First-principles data

r2SCAN meta-GGA run on RbNa3Mg4F12 [Cmcm] finished: E_f = -3.5 eV atom⁻¹
G0W0 with spin-orbit coupling run on α-RbN3 [I4/mcm] finished: calculated bandgap = 7.7 eV
r2SCAN meta-GGA run on AcPdAu [P6_3/mmc] finished: r2SCAN resistivity of a square wire of width 8 nm at 300 K = 38.6 μΩ cm
r2SCAN meta-GGA run on CuGaGe2P4 [P-42m] finished: E_f = -0.2 eV atom⁻¹
r2SCAN meta-GGA run on LiVMoO6 [R3] finished: density = 4.20 g/cc, energy above the convex hull of competing phases = 41 meV/atom, atomization energy per atom = 5.50 eV atom⁻¹
DFT (PBEsol) run on Th3Be2Si3H [P-62m] finished: Allen–Dynes logarithmic average frequency = 22.6 meV, λ × mean-squared phonon energy = 310 meV²
HSE06 hybrid DFT run on NaSCN [Pnma] finished: calculated bandgap = 5.3 eV
HSE06+D3 run on CuTe2I [P1] finished: mean atomic volume = 29 Å³ per atom; vs experiment: CuTe2I (P21/c): volume 30.99 Å³/atom (diffraction)